According to DFT-PBEsol, the (11-20) surface of MgZnSe2 (P3m1) (8.2 Å film) has an ionization potential of 6.06 eV.
At the PBE+D3(BJ) level, a 2D sheet of MoSSe (Pm, No. 6) (2 layers thick) (remark: doubtful) shows an ionization potential of 5.23 eV.
According to HSEsol, a 2D sheet of Cd₂SbPS₆ (Cm, No. 8) (1 monolayer) (remark: doubtful) has an ionization potential of 6.88 eV.
At the DFT-PBE level, a (001)-oriented slab of AlSc₂N₃ (approximately 13 Å thick, with Y on the outermost Sc sites) shows an ionization potential of 1.90 eV.
Measurements on TiO2 (P42/mnm) find an ionisation energy of 8.2 eV ((110) face). At the DFT-PBE level, the (100) surface plane of rutile (titanium(IV) oxide) (11.6-Å-thick slab) shows an ionization potential of 7.62 eV.
Experimentally, SiO2 (amorphous) has an ionisation energy of 9.4 eV. At the HSE06@PBE level, the (001) surface plane of stishovite (silicon(IV) oxide) (P4₂/mnm, No. 136) (8.1-Å-thick slab) shows an ionization potential of 8.20 eV.
According to DFT (LDA), a 2D sheet of Ge₂TeSe (Pmc2₁, No. 26) (3 layers thick) (remark: doubtful) has an ionization potential of 4.28 eV.
At the PBE0@PBE level, a 2D sheet of ReNa₂I₆ (R3̄, No. 148) (2 layers thick) shows an ionization potential of 7.14 eV.
In the lab, GaP (F-43m) shows an ionisation energy of 6.01 eV. According to DFT-PBE, gallium monophosphide(112̄0) surface (R3̄m, No. 166) (5.8-Å-thick slab) has an ionization potential of 4.95 eV.
According to HSE06@PBE, strontium dichloride(100) surface (Pnnm, No. 58) (13.2-Å-thick slab) has an ionization potential of 8.48 eV.
According to DFT (LDA), a 2D sheet of Mo₃S₄Se₂ (remark: doubtful) has an ionization potential of 5.73 eV.
As measured, HgS (phase not stated) has an ionisation energy of 5.9 eV (photoelectric threshold). According to hybrid DFT (HSE06), the (11-20) surface of wurtzite HgS (P63mc) (8.3 Å film) has an ionization potential of 6.26 eV.
At the DFT-PBE level, Nb₂AsP(010) surface (Imm2, No. 44) (3.4-Å-thick slab) shows an ionization potential of 4.86 eV.
At the DFT-PBE level, AlGaAs₂(100) surface (Pmn2₁, No. 31) (6.1-Å-thick slab) shows an ionization potential of 5.21 eV.
According to DFT-PBE, GaInAs₂(112̄0) surface (R3m, No. 160) (8.4-Å-thick slab) has an ionization potential of 4.94 eV.
At the DFT-PBE level, a 2D sheet of In₄TeS₃ (remark: doubtful) shows an ionization potential of 5.61 eV.